With r²SCAN+D3(BJ), we obtain for Ga4TeSe3 (R3m) an orientationally averaged effective hole mass (harmonic average) of 0.308 m₀ and an E − E(Pm ordering) of -4.838 meV atom⁻¹. With PET-OMAD-S (machine-learned potential), we obtain for Sr3Al2In4 (C2/m) a formation enthalpy of -0.39 eV per atom. Calculations on Bi2SbSe4 (Imma) with optB86b-vdW yield an average DOS within approximately ±0.4 eV of the Fermi level of 0.355 states/eV per atom. Calculations on OsO4 (C2/c) (at 1.5 GPa) with LDA (VWN) yield a theoretical band-gap energy of 3.34 eV. With r²SCAN, we obtain for Pt2B (P6_3/mmc) a formation enthalpy of -0.19 eV per atom. Calculations on NaSr2Pb2B3N6 (Fmmm) with SevenNet-l3i5 (machine-learned potential) yield a formation enthalpy of -0.64 eV per atom. With HSE06, we obtain for Ag3AsS4 (Pmn21) a conduction-band effective mass of 0.21 m₀. Calculations on Li2FeAlO4 (Pmn2_1) with HSE06 yield a total magnetic moment per atom of 0.62 μB per atom. In the lab, C (diamond, Fd-3m) shows a smallest direct gap of 7.3 eV (298 K). With HSE06@PBE, we obtain for C (carbon) (Ia-3) a theoretical lowest direct bandgap of 3.636 eV. Calculations on Ir7GeSi6 (P4/mmm) with SevenNet-0 (machine-learned potential) yield a lowest ω_opt(Γ) (< 0 if imaginary) of -52.50 cm^-1. With r²SCAN, we obtain for MgZn3Se4 (P-4m2) a B0 of 61 GPa. With mBEEF, we obtain for Na2AgCuTe2 (P-6m2) a conduction-band effective mass of 0.08 m₀. Calculations on NiAgCu2Al6 (P3m1) with r²SCAN yield a formation enthalpy of -0.25 eV per atom. Calculations on O (oxygen) (P4_12_12) with MACE-MPA-0+D3(BJ) (machine-learned potential) yield a mean atomic volume of 22.8 A^3/atom. Experiment gives ScN (Fm-3m) a volume of 10.94 Å³/atom (diffraction). Calculations on rocksalt scandium mononitride with PBEsol yield a mean atomic volume of 11.2 A^3/atom. Calculations on InMgSb (R3m) with HSE06 yield an average DOS within approximately ±0.2 eV of the Fermi level of 0.301 states/eV per atom.